DFT (PBEsol) run on MgBeZnTe3 (P3m1, no. 156) (remark: without LO-TO splitting) finished: ω_max(Γ) = 459 cm^-1
DFT (r2SCAN) run on RbSrCaO6I (R3, no. 146), 2.5 GPa finished: lowest optical phonon frequency at Γ (imaginary shown as negative) = 92.55 cm^-1, mean electronic dielectric constant ε∞ = 3.062, directionally averaged long-wavelength refractive index = 1.750, optical birefringence (extraordinary minus ordinary) = 0.016
OFR2 run on Ba2MgCrO6 (Fm-3m, no. 225) finished: calculated band gap = 0.49 eV
DFT (r2SCAN) run on silver dithionate (P21/m, no. 11) finished: directionally averaged hole effective mass (harmonic mean) = 1.501 m_0
SevenNet-0 (machine-learned potential) run on BaIrGe (P4/nmm, no. 129), +3% equibiaxial strain in (001) (remark: doubtful: it relaxed to a cell whose proportions differ from the given one's by over 8%) finished: volume per atom = 30.0 Å3/atom
hybrid DFT (HSE06) run on tungsten diselenide (R-3m, no. 166) finished: calculated band gap = 0.00 eV [experiment: WSe2 (2H, P63/mmc): band gap = 1.3 eV (time-resolved ARPES)]
SCAN+rVV10 run on ScNi2P2 (P-3m1, no. 164) finished: enthalpy of formation = -0.97 eV atom⁻¹
DFT (PBEsol) run on GeS2 (I-42d), -2.4% uniaxial strain along [110] (remark: without LO-TO splitting) finished: ω_max(Γ) = 396 cm^-1
vdW-DF2 run on magnesium titanate (Cmc21, no. 36) finished: enthalpy of formation = -3.27 eV atom⁻¹ [experiment: MgTiO3 (R-3): formation enthalpy = -1570 kJ/mol (298 K, Kubaschewski's thermochemical tables)]
HISS run on chalcopyrite cadmium silicon arsenide, -1% equibiaxial strain in (100) finished: calculated band gap = 1.93 eV [experiment: unstrained CdSiAs2 (chalcopyrite, I-42d): band gap = 1.6 eV (298 K)]
GAM run on Ca4N2ClI (R-3m, no. 166) finished: elastic Debye temperature θD = 363.5 K
DFT (PBEsol) run on HfIn3N4 (Pm-3m, no. 221) finished: longitudinal sound velocity vl (polycrystalline) = 5.382 km/s, vt (polycrystal) = 2.685 km/s, elastic Debye temperature θD = 385.1 K
DFT (PBEsol) run on LaNi2P2 (I4/mmm, no. 139), 6 GPa (remark: without LO-TO splitting) finished: ω_max(Γ) = 351 cm^-1
PET-OMAD-S (machine-learned potential) run on AlPO4 (Cmcm) finished: average lattice thermal conductivity at 300 K = 18.87 W/mK, average lattice thermal conductivity of the isotopically pure crystal at 300 K = 18.89 W/mK
BLYP run on RbCo2P2 (I4/mmm) finished: volume per atom = 20.1 Å3/atom
DFT (PBEsol) run on Ca2PbSnO6 (P21/c, no. 14) (remark: doubtful) finished: directionally averaged hole effective mass (harmonic mean) = 2.681 m_0
DFT (r2SCAN) run on LaNi2B2 (C2/c, no. 15) finished: dimensionless electron–phonon coupling λel-ph = 0.517, electronic mean free path ℓ at 300 K = 3.398 nm
PET-MAD-S 1.6 (machine-learned potential) run on Ba2Cd2Au4ZnAg (C222) finished: enthalpy of formation = -0.53 eV atom⁻¹
hybrid DFT (HSE06) run on NaScCdCl6 (P3, no. 143) finished: calculated min. direct gap = 3.898 eV
hybrid DFT (HSE06) run on Co3Ga2Al (P4/mmm, no. 123) finished: bulk modulus K = 205 GPa
DFT (PBEsol) run on Sr2Hf3O8 (C2/m, no. 12), 4.5 GPa finished: volume per atom = 14.4 Å3/atom
TASK run on HfRh2Cu (P4/mmm, no. 123) finished: near-Fermi-level density of states (DOS, window half-width ≈ 0.2 eV) = 0.746 states/eV per atom, average Fermi velocity = 3.373 10⁵ m/s
r2SCAN+rVV10 run on PtCo4Pd (P2/m) finished: volume per atom = 12.3 Å3/atom
PET-OMat-S (machine-learned potential) run on strontium metasilicate (R-3, no. 148) (remark: without LO-TO splitting) finished: ω_max(Γ) = 756 cm^-1